Crystal, Symmetry, Functional, Result, experiment
RhAcN, P4/mmm, DFT-r2SCAN, volume per atom 19.6 Å^3/atom, -
CsNbSe3, P63mc, DFT-HSE06, theoretical band gap 0.52 eV, -
AcO(N3), I4/mmm, r2SCANh, E_f -1.33 eV per atom, -
Cs2CuSb, Cmcm, mBJ, theoretical Eg^dir − Eg (mBJ) 0.11 eV, -
CoF3, Pnma, r2SCAN+U, volume per atom 12.3 Å^3/atom, CoF3 (R-3c): volume 12.09 Å³/atom (diffraction)
hexagonal La2O2S, P-3m1, r2SCAN+rVV10, volume per atom 19.7 Å^3/atom, volume 19.70 Å³/atom (diffraction)
EuScAl2O6, Pmc21, DFT-r2SCAN, modulus of rigidity (G) 122 GPa; Young's modulus 308 GPa, -
LiAuAl2, Fm-3m, DFT-r2SCAN, B0 96 GPa, -
NaYSiSe4, P21, r2SCAN+rVV10, magnetic moment per atom 0.00 μB per atom, -
Ba2LuInSe5, Cmc21, r2SCAN+rVV10, modulus of rigidity (G) 24 GPa; Young's modulus 60 GPa, -
B6P, R-3m, diffusion Monte Carlo on cohesion (with LDA's fixed nodes), DMC cohesive energy 6.01 eV per atom, -
LiF, R3m, DFT-HSE06, theoretical band gap 10.87 eV, "LiF (NaCl structure, Fm-3m): band gap 13.6 eV"
NbVF6, P-1, spin-polarised G₀W₀@HSE06, height of the lowest empty d state above the conduction band bottom from one-shot GW on top of HSE06 0.00 eV, -
Rh4Be5, P-31m, DFT-r2SCAN, E_f -0.62 eV per atom, -
K2CuPtO4, Cmmm, DFT-r2SCAN, theoretical min. direct gap 1.23 eV, -
MgIO4(IO3), P1, DFT-r2SCAN, E_f -0.75 eV per atom, -